Calculated properties

Task: estimate the hybrid DFT (HSE06) result for KGaSnS4 [I-4, tetragonal] (-0.75% (001) biaxial strain).
Answer: computed smallest direct gap 3.585 eV
As measured, unstrained KGaSnS4 (cubic, Pa-3) has a band gap of 2.1 eV.

Q: What does SevenNet-l3i5 (machine-learned potential) give for Si5C3SnGe [Cm, monoclinic] (remark: doubtful: the cell and its end members may not have kept one structure)?
A: The energy of mixing from Si5C3Ge2 and Si5C3Sn2 in the Imm2 structure is 12.78 meV/atom.

Q: What does PBEsol+SOC give for LiSrAs [P4/nmm, tetragonal] (with the lattice vectors of LiSrP)?
A: The computed band gap is 0.48 eV.

Task: estimate the r2SCANh result for Ag2In2S3Se [C2, monoclinic].
Answer: computed smallest direct gap 1.344 eV

Q: What does HSE12s+SOC give for NiPdIn4 [P4/mmm, tetragonal]?
A: The computed band gap is 0.00 eV.

Q: What does PET-OMAD-S (machine-learned potential) give for ordered Ge0.25Si0.75 [R-3, rhombohedral] (-0.5% (0001) biaxial strain)?
A: The volume is 18.5 Å³/atom.

Q: What does hybrid DFT (HSE06) give for Y6P3TeS2 [C2/m]?
A: The formation energy is -1.98 eV/atom.

Task: estimate the HSE12s result for AgIn2 [Fm-3m, cubic].
Answer: density of states within about 0.2 eV of the Fermi level 0.316 states/eV per atom and mean Fermi velocity 14.83 10⁵ m/s

Task: estimate the DFT (PBEsol) result for Y3PdNiCuAl3 [P-6, hexagonal].
Answer: formation energy -0.66 eV/atom

Q: What does hybrid DFT (HSE06) give for W2GeP [P4mm]?
A: The elastic Debye temperature is 482.7 K.

Task: estimate the PET-OMat-S (machine-learned potential) result for ordered Ti0.75Zr0.25 [P-6m2, hexagonal].
Answer: volume 18.9 Å³/atom

Q: What does WC give for YScV2O8 [I-4]?
A: The computed band gap is 2.45 eV.

Q: What does DD-RSH-CAM give for cubic potassium cesium antimonide (-2% (001) biaxial strain)?
A: The computed band gap is 1.73 eV.
Measurements on CsK2Sb (cubic, Fm-3m) find a band gap of 1.0 eV (p-type photocathode).

Task: estimate the DFT (LDA) result for Zn2SnSiAs4 [I-42m, tetragonal] (under 1.5 GPa).
Answer: volume 22.0 Å³/atom

Q: What does HSE03 give for Rb3CuI2 [Immm, orthorhombic]?
A: The volume is 50.6 Å³/atom.

Q: What does rev-vdW-DF2 give for fluorite-type PtAl2 [Fm-3m] (-2.4% uniaxial strain along [111]) (remark: without LO-TO splitting)?
A: The highest zone-center phonon is 296 cm-1.

Q: What does DFT (LDA) give for SrCaZr2N4 [P4mm, tetragonal]?
A: The volume is 15.9 Å³/atom.

Q: What does hybrid DFT (HSE06) give for Sn2Ge3C [P3m1, trigonal] (+1.2% (10-10) biaxial strain)?
A: The volume is 22.7 Å³/atom.

Task: estimate the DFT (PBEsol) result for ScPt2Zn2Ga2 [R-3m, rhombohedral].
Answer: resistivity at 300 K 16.7 μΩ cm

Q: What does DFT (PBEsol) give for CaAg2InS4 [I-42m]?
A: The density of states within about 0.2 eV of the Fermi level is 0.153 states/eV per atom, the shear modulus (Hill average) is 15.60 GPa, the Young's modulus (Hill average) is 43.04 GPa, the elastic constant C11 is 127.9 GPa, the elastic constant C12 is 73.65 GPa and the elastic constant C13 is 23.28 GPa.

Task: estimate the MACE-MPA-0 (machine-learned potential) result for AlB2-type CaSi2 [P6/mmm] (remark: without LO-TO splitting).
Answer: highest zone-center phonon 364 cm-1
In experiments on CaSi2 (layered Zintl phase, R-3m), the highest zone-centre phonon is 415 cm⁻¹ (powder, Raman spectroscopy).

Q: What does PET-OMat-S (machine-learned potential) give for ScPdP [P-62m, hexagonal] (remark: without LO-TO splitting)?
A: The highest zone-center phonon is 321 cm-1.

Q: What does DFT (PBEsol) give for LaTaN2O [Fmm2, orthorhombic]?
A: The hole mass (harmonic mean over directions) is 2.616 m_e.

Q: What does SevenNet-0 (machine-learned potential) give for Ga3PO7 [R3m]?
A: The formation energy is -2.02 eV/atom.

Task: estimate the DFT (r2SCAN) result for TaNb2VC4 [P3m1, trigonal].
Answer: lowest optical phonon at the zone centre (negative if imaginary) 95.43 cm⁻¹

Task: estimate the MACE-MPA-0 (machine-learned potential) result for ZrRuAl [Cmcm, orthorhombic] (remark: without LO-TO splitting).
Answer: highest zone-center phonon 331 cm-1

Q: What does hybrid DFT (HSE06) give for MoTiSiC3 [P3m1, trigonal]?
A: The volume is 11.9 Å³/atom.

Q: What does PET-OMAD-S (machine-learned potential) give for AuAsO4 [C2/c, monoclinic] (remark: doubtful: it relaxed to a cell whose proportions differ from the given one's by over 8%)?
A: The bulk modulus is 26 GPa.

Task: estimate the hybrid DFT (HSE06) result for Cd2ZnSeTeS [Cc, monoclinic].
Answer: highest zone-centre vibration of the computed cell 288.7 cm⁻¹ and energy of mixing from Cd2ZnSeTe2 and Cd2ZnSeS2 in the Cmc21 structure 9.087 meV/atom

Q: What does hybrid DFT (HSE06) give for strontium peroxide [C2/c, monoclinic]?
A: The computed band gap is 4.99 eV.

Task: estimate the Stillinger-Weber (force field) result for Zn6Te5Se [Cm].
Answer: volume 27.4 Å³/atom

Q: What does hybrid DFT (HSE06) give for BaGeAs2O8 [C2/m, monoclinic] (+1% biaxial (001) strain at constant perpendicular cell length)?
A: The lowest optical phonon at the zone centre (negative if imaginary) is 49.62 cm⁻¹.